compound  symmetry  system  theory  volume [Å³ per atom]  observed
BaRu0.5Cr1.5As2  I4/mmm, #139  configurationally random alloy  r²SCAN  22.3  -
Y0.25La0.75B6  Pm-3m, #221  configurationally random alloy  r²SCAN  10.1  -
NbFe0.25Rh0.75P  Pnma  random alloy  r²SCAN  13.8  -
GaP0.745As0.255  F-43m, #216  configurationally random alloy  r²SCAN  20.9  -
La3Ir0.375Nb0.625O7  Cmcm, #63  configurationally random alloy  r²SCAN  14.9  -
orthorhombic BaAl4O7  Pnma, #62  -  r²SCAN  13.5  -
SrGa12O19  P63/mmc  -  r²SCAN  10.4  -
monoclinic Sr4Ti5Si4O22  C2/m, #12  -  r²SCAN  12.2  volume = 12.09 Å³/atom (diffraction)
tetragonal La16Ni8O33  I-4, #82  -  r²SCAN  13.3  -
trigonal La6ZnGe2S14  P3, #143  -  r²SCAN  23.7  -
BaTi0.762Sn0.238O3  Pm-3m, #221  configurationally random alloy  r²SCAN  13.2  -
monoclinic C9H6CoN6O2  C2/m, #12  -  r²SCAN+rVV10  10.4  volume = 10.87 Å³/atom (200 K, diffraction)
Co2Fe0.75V0.25Al  Fm-3m  random alloy  r²SCAN  11.4  -
LaLuO3  Ia-3, #206  configurationally random alloy  r²SCAN  16.0  -
Pb0.238Ti0.762O2  P42/mnm, #136  configurationally random alloy  r²SCAN  11.3  -
Ga0.867Mo0.133As  F-43m, #216  configurationally random alloy  r²SCAN  23.1  -
trigonal ordered Mg0.8Cd0.2S  P3m1, #156  -  r²SCAN  23.2  -
Ga0.5Al1.5O3  C2/m, #12  configurationally random alloy  r²SCAN  9.6  -
MnTc2O8  C2/m  -  r²SCAN+rVV10  14.1  -
monoclinic Nb5Se8  C2/m, #12  -  r²SCAN+rVV10  20.8  -
ZnAl1.75Ga0.25O4  Fd-3m, #227  configurationally random alloy  r²SCAN  9.5  -
monoclinic Zr2NbSe6  C2/m, #12  -  r²SCAN+rVV10  24.9  -
MgZnInCl5  C2/c  -  r²SCAN+rVV10  25.2  -
Sr2NiCu  R3m  -  r²SCAN+rVV10  29.4  -
hexagonal La3WO6(BO3)  P63, #173  -  r²SCAN  13.6  volume = 13.25 Å³/atom (diffraction)
Zr0.625Ru0.375O2  Pbcn, #60  configurationally random alloy  r²SCAN  11.8  -
rhombohedral SrRh  R-3m, #166  -  r²SCAN+rVV10  32.5  -
Cu0.492Au0.508  Fm-3m, #225  configurationally random alloy  r²SCAN  14.8  -
monoclinic Sr2Co2O5  Cc, #9  -  r²SCAN  13.3  Sr2Co2O5 (Ima2): volume = 13.36 Å³/atom (diffraction)
Ag0.233Cu0.767GaO2  R-3m, #166  configurationally random alloy  r²SCAN  11.1  -
Ti2.5Sc2.5Si3  P63/mcm, #193  configurationally random alloy  r²SCAN  17.4  -
Y2Mo0.5Ti1.5O7  Fd-3m, #227  configurationally random alloy  r²SCAN+U  11.9  -